PET-MAD-S 1.6 (machine-learned potential) predicts that CHfMoN (R3m) has a volume per atom of 11 Å³/atom. r²SCAN+D3(BJ) gives Te-I (under biaxial strain of -0.8% in the (0001) plane) (remark: without LO-TO splitting) a maximum zone-center phonon frequency (no LO-TO splitting) of 137 cm-1. Experiment gives unstrained Te (P3221) a highest zone-centre phonon of 141 cm⁻¹ (Raman at room temperature). PET-OMAD-S (machine-learned potential) gives C<sub>3</sub>N<sub>4</sub>Nb<sub>5</sub>V<sub>2</sub> (Imm2) (under biaxial strain of +2.4% in the (001) plane) an energy difference ΔE with respect to the unstrained lattice of 18.24 meV per atom and an average in-plane stress (tensile positive) of 11.42 GPa. HSE06 hybrid DFT gives S<sub>2</sub>Se<sub>2</sub>SnZr (Pm) (under biaxial strain of +3.6% in the (100) plane) a theoretical bandgap of 0.0 eV.